HSE06 gives Bi2NbO4(AsO4) (space group No. 82) a calculated E_g^dir of 4.58 eV.
r2SCAN gives the sodium strontium molybdenum nitride NaSrMoN3 (space group No. 33) a density of 4.08 g/cc and an E_coh of 4.63 eV per atom.
r2SCAN+rVV10 gives ilmenite-type TlSbO3 a ΔH_f of -1.43 eV per atom.
HSE06 gives beta-NaGaO2 a calculated energy gap of 4.65 eV.
r2SCAN predicts that the barium iron tantalum oxide Ba2FeTaO6 (space group No. 166) has a mean atomic volume of 13.4 Å³ per atom.
r2SCAN+U gives the barium silver cobalt fluoride BaAgCoF6 (space group No. 216) a net magnetic moment μ of 0.00 μ_B/atom.
r2SCAN with independent particles and HSE06's gap, at 589 nm gives wolframite-type MgMoO4 (space group No. 13) a birefringence at 589 nm (if below the direct band gap) of 0.183 and an index of refraction at λ = 589 nm (if hν is below the direct bandgap) of 2.32.
r2SCAN predicts that NaMgSeCl (space group No. 26) has a calculated energy gap of 3.33 eV.
r2SCAN+rVV10 with independent particles and HSE06's gap, at 589 nm gives ZrSnS4 (space group P-3m1) (gap: HSE06, wavelength: 589, thickness: 500) an index of refraction at λ = 589 nm (if hν is below the direct bandgap) of 3.11 and a birefringence at 589 nm (if below the direct band gap) of 0.354.
r2SCAN gives ScPd3Au intermetallic (space group No. 65) a r2SCAN electron-phonon resistivity at room temperature in the lowest-resistivity direction of 7.12 μΩ cm, a resistivity anisotropy ρ_max/ρ_min (r2SCAN) of 2, a r2SCAN electron-phonon resistivity at 77 K in the Ziman approximation of 1.51 μΩ cm, a r2SCAN relative temperature coefficient of the electron-phonon resistivity, d(ln ρ)/dT, at room temperature of 0.357 % per K, a τ_Drude (300 K, r2SCAN) of 32.4 fs and a r2SCAN plasma frequency of 4.11 eV.
r2SCAN predicts that Ti2CN (space group R-3m) has a mean atomic volume of 9.8 Å³ per atom.
phonons at Γ and the response to a field (r2SCAN+rVV10) predicts that ICl (space group No. 14) has a static relative permittivity supplied to AMSET of 8.8 and an effective polar optical phonon energy of 22 meV.
r2SCAN predicts that Rb2LiYBr6 elpasolite has a net magnetic moment μ of 0.00 μ_B/atom.
r2SCAN predicts that CsRb(N3)2 (space group No. 83) has a ΔH_f of -0.18 eV per atom.
r2SCAN with spin-orbit coupling predicts that the cesium tin oxide Cs2Sn2O3 (space group No. 15) has a r2SCAN+SOC band gap of 1.29 eV.
r2SCAN+rVV10 predicts that the potassium tin vanadium oxide KSnVO4 (space group No. 63) has a density of 3.89 g/cc, an energy relative to competing phases of 90 meV/atom and an E_coh of 5.15 eV per atom.
PBEsol predicts that V2C (space group Pnnm) has an electron-phonon resistivity at 300 K of 29.8 μΩ cm.
r2SCAN gives LiZnBO3 (space group No. 15) an electron effective mass m* of 0.53 m_0.
HSE06 gives CaZn3O4 (space group I-42m) a net magnetic moment μ of 0.00 μ_B/atom.
r2SCAN gives the strontium bismuth aluminum oxide Sr2BiAlO6 (space group No. 225) a calculated E_g^dir of 0.89 eV.
r2SCAN predicts that CaAl2Si2O8 (space group No. 81) has a ΔH_f of -3.17 eV per atom. When CaAl2Si2O8 (anorthite, P-1) is measured, the formation enthalpy is -4227.8 kJ/mol (298 K, calorimetry).
a calculation of effective masses (r2SCAN on HSE06's structure, without spin-orbit coupling) gives Li3Zn3Sb2As (space group Imm2) a lowest hole effective mass in any crystal direction of 0.12 m_0, an effective hole mass m_h* along the direction of largest mass of 1.50 m_0, a splitting between the top two valence bands at the VBM of 0.10 eV, a smallest splitting between the lowest and next conduction bands near the conduction band minimum of 0.95 eV, a smallest separation ΔE_min to the next band for near-edge hole states of 0.02 eV and a direction-averaged effective mass of electrons or holes, whichever is heavier (r2SCAN) of 0.25 m_0.
PBEsol predicts that BaPt2Al2 intermetallic (space group No. 129) (wavelength: 633, thickness: 10) has a lowest plasma energy ħω_p over all polarisations of 3.15 eV, a principal plasma energy ratio ħω_p,mid/ħω_p,max of 1, an optical reflectivity at a wavelength of 633 nm of 64 %, a −ε_1/ε_2 at 633 nm of 0.74, a color coordinate L* of 81 and a CIE a* of -4.
r2SCAN+rVV10 predicts that Si4O7S (space group P1) has a mean atomic volume of 15.0 Å³ per atom.
r2SCAN gives PtSnO4 (space group P2/m) a ΔH_f of -1.22 eV per atom.
r2SCAN gives the magnesium tantalum nitride Mg2TaN3 (space group No. 12) a ΔH_f of -1.32 eV per atom.
r2SCAN+rVV10 predicts that the molybdenum rhenium selenide MoRe2Se4 (space group No. 2) has a ΔH_f of -0.55 eV per atom.
r2SCAN+rVV10 predicts that the sodium lithium gallium telluride Na2LiGa3Te6 (space group No. 122) has a mean refractive index change per unit pressure of 23.64 10⁻³ per GPa, a stress-optical constant C_max of 153.8 per TPa, a maximum M_2 (longitudinal acoustic mode) of 56.02 10⁻¹⁵ s³/kg and a Brillouin figure (n⁷p²/ρv)_max of 735.1 10⁻⁹ m² s/kg.
r2SCAN+rVV10 predicts that the actinium scandium oxide AcScO3 (space group No. 160) (remark: without LO-TO splitting) has a highest optical phonon frequency at Γ of 613 cm^-1.
r2SCAN+rVV10 predicts that Pt3Bi2Te2 (space group R-3m) has a ΔH_f of -0.31 eV per atom.
HSE06 gives chalcopyrite CuBS2 a calculated E_g^dir of 2.75 eV. Experiment gives it an optical gap of 3.61 eV (at an unstated temperature, by diffuse reflectance, on a powder).
r2SCAN predicts that Ag13OsO6 (space group Fm-3c) has a mean atomic volume of 14.4 Å³ per atom. In experiments on it, the volume is 14.28 Å³/atom (diffraction).